Computed values

HSE06 hybrid DFT gives a (110)-oriented NaSnF2Cl surface in P2_1/m (film 10.0 angstroms in thickness) a theoretical E_g (direct) of 4.783 eV. DFT (PBEsol) gives sulfur-site arsenic (AsS) (site 3 of 3) in Pb4S3Se in Cmmm (1-in-12 replacement) a substitution energy E_sub of 1.6 eV. r²SCAN-L predicts that a neutral copper-on-gallium antisite (CuGa) (next to 6 Cu) in Hf2NiCu3Ga2 in P3m1 (32 atoms/cell) has an average DOS within approximately ±0.4 eV of the Fermi level of 0.477 states/eV per atom. HSE06 hybrid DFT predicts that the (110) surface of K2GeF6 in Fm-3m (11.6 Å film) has an E_vac − E_CBM of 1.7 eV. DD-RSH-CAM predicts that a neutral hafnium-on-titanium antisite (HfTi) in MgHfTi2O7 in C2 (33 atoms/cell) has a theoretical width of the largest electronic gap close to E_F of 7.237 eV and a theoretical ε(lowest unoccupied) − ε(highest occupied) of 7.237 eV. HSE06 hybrid DFT predicts that a (100)-oriented CuIrS2 surface in C2/m (film 11.7 angstroms in thickness) has a surface energy σ of 0.8 J/m^2. HSE06 hybrid DFT predicts that Cu4In4TeSe3S4 in P1 has a mean atomic volume of 24 Å³/atom. DFT-LDA predicts that Ga2TeSe in P2/m has a theoretical E_gap of 0.0 eV. Experiment gives GaTe0.5Se0.5 (alloy, monoclinic, C2/m) a band gap of 1.8 eV (nanostructure, photoluminescence). optB88-vdW gives LaIrRhO6 in P312 (remark: not the ground state) a magnetic moment per atom of 0.2 μ_B/atom. HSE06 hybrid DFT gives phosphorus-site silicon (SiP) (site 1 of 2) in Al3P2Sb in P-4m2 (1-in-16 replacement) a theoretical width of the largest electronic gap close to E_F of 0.962 eV and a theoretical ε(lowest unoccupied) − ε(highest occupied) of 0.000 eV. rev-vdW-DF2 gives MgBiO3 in R3 (remark: doubtful: it includes the strain energy of another functional's geometry) an E_f of -1.8 eV/atom. AM05 predicts that Se substituting for O (next to 3 Ga) in ZnGa2GeO6 in P-3m1 (1 in 24) has a theoretical ε(lowest unoccupied) − ε(highest occupied) of 0.000 eV. PET-MAD-S 1.6 (machine-learned potential) gives a neutral Sc-on-Pd antisite in ScPdGa5 in P4/mmm (28-atom cell, from the pure elements) an E_f of 2.1 eV. DFT (PBEsol) predicts that RbKC2 in Pnma (remark: without LO-TO splitting) has a highest phonon wavenumber at q = 0 (without LO–TO splitting) of 1838 cm^-1. DFT (PBEsol) gives CdP2 (cadmium diphosphide) in Pna2_1 an E_f of -0.1 eV/atom. r2SCAN meta-GGA gives V2SiN2S2 in P-6m2 a cell length a of 3.007 Å and a cell parameter along the c axis of 10.31 Å.